Th3P4-type U3Sb4: theory against experiment

Volume
- calculated, r²SCAN: 28.39 Å³/atom
- calculated, GGA-PBEsol: 25.63 Å³/atom
- calculated, PET-OMat-S+D3(BJ) (machine-learned potential): 25.7 Å³/atom
- calculated, r2SCAN+rVV10: 27.87 Å³/atom
- lab: 26.87 Å³/atom (diffraction)

Formation energy
- calculated, r²SCAN: -0.636 eV/atom
- calculated, r2SCAN+rVV10: -0.59 eV/atom
- lab: -451.9 kJ/mol, or -0.6691 eV/atom (formation enthalpy, 298.15 K, direct reaction calorimetry)
- lab: -450 kJ/mol, or -0.67 eV/atom (formation enthalpy, 298.15 K, direct reaction calorimetry)

Lattice constant a
- calculated, GGA-PBEsol: 8.954 Å
- lab: 9.113 Å
- lab: 9.11 Å (Th3P4 type, x-ray diffraction)

Net moment
- calculated, HSE: 1.125 μB/atom
- calculated, r²SCAN: 0.341 μB/atom
- calculated, MS1: 0.863 μB/atom
- calculated, r2SCAN+rVV10: 0.337 μB/atom
- calculated, PBEsol+SOC: 0.744 μB/atom
- calculated, GGA-PBEsol: 0.854 μB/atom
- lab: 0.669 μB (saturation moment per atom, Th3P4 type)
- lab: 0.686 μB (saturation moment per atom, Th3P4 type)